First-principles data

formula	space group	case	method	remark	ionization potential [eV]	expt.
β-tin nitride	P6₃/m	(0001)-oriented surface, slab thickness = 8.7 Å	r2SCAN	-	5.9	Sn3N4 (Fd-3m): ionisation energy = 5.9 eV (film)
BiSb3Se3Te3	Cm	sheet, 2 layers	PBEsol+D3(BJ)	doubtful	5.3	-
orthorhombic antimony selenide	-	atomically thin sheet, 2-layer	rev-vdW-DF2	-	5.2	Sb2Se3 (orthorhombic, Pbnm setting, Pnma): ionisation energy = 5.13 eV ((100) face, XPS valence band edge and secondary electron cut-off)
beta-Si3N4	P63/m	(0001) surface, 7.3 Å film	PBE	-	5.8	-
orthorhombic ordered GeS₀.₅Se₀.₅	Pmc2₁	atomically thin sheet, 2-layer	HSE06	doubtful	5.0	GeS0.5Se0.5 (alloy, Pnma): ionisation energy = 5.6 eV (XPS)
monoclinic ordered Sc₀.₇₅Al₀.₂₅N	C2/m	(010)-oriented surface, slab thickness = 4.6 Å	PBEsol	-	3.6	-
Pt2SSe3	Cm	(010) surface, 3.7 Å film	PBEsol	-	5.0	-
trigonal PbCdSeTe	P3m1	(112̄0)-oriented surface, slab thickness = 6.9 Å	LAK	-	5.1	-
molybdenum diselenide	-	atomically thin sheet	WC	-	5.4	-
CdCl2	-	Sb substituting for Cd in a sheet, 25% Sb	r2SCAN	-	5.6	-
wurtzite magnesium selenide	-	(112̄0)-oriented surface, slab thickness = 8.4 Å	PBE+D3(BJ)	-	6.3	-
B3 zinc oxide	-	(110)-oriented surface, slab thickness = 9.7 Å	PBEsol	-	6.0	ZnO (P63mc): ionisation energy = 7.47 eV (valence band maximum relative to vacuum)
PbO	Pmn21	sheet, 2 layers	LDA	-	4.9	-
tetragonal copper indium telluride	I4̄2d	(110)-oriented surface, slab thickness = 4.5 Å	r2SCAN	-	5.0	-
rhombohedral ordered Sn₀.₅Ge₀.₅Se₀.₅Te₀.₅	R3m	(112̄0)-oriented surface, slab thickness = 8.4 Å	r2SCAN	-	5.0	-
orthorhombic ordered Sn₀.₅Si₀.₂₅Ge₀.₂₅	Imm2	(110)-oriented surface, 4.1 Å film with H-terminated surfaces	WC	-	5.6	-
rhombohedral ordered In₀.₅Al₀.₅As₀.₅Sb₀.₅	R3m	(112̄0)-oriented surface, slab thickness = 6.4 Å	PBEsol	-	5.0	-
rhombohedral rubidium hexafluoroarsenate	R3̄	(112̄0)-oriented surface, slab thickness = 7.6 Å	r2SCAN	-	10.0	-
Ga2AlN3	Immm	(010) surface, 4.2 Å film	PBEsol	-	4.6	-
Al2CS	R3m	(11-20) surface, 6.9 Å film	LDA	-	5.1	-
strontium hydride	-	(001)-oriented slab, thickness ≈ 14 Å, Br substituted for the outermost H	PBE	-	5.9	-
monoclinic ordered W₀.₅Mo₀.₅S₂	Cm	atomically thin sheet, 2-layer	r²SCAN+rVV10	doubtful	5.6	-
magnesium alanate	-	atomically thin sheet	PBE	-	7.8	-
tetragonal Sn₂PbBaO₆	I4̄2m	(100)-oriented surface, slab thickness = 8.8 Å	PBEsol	-	5.8	-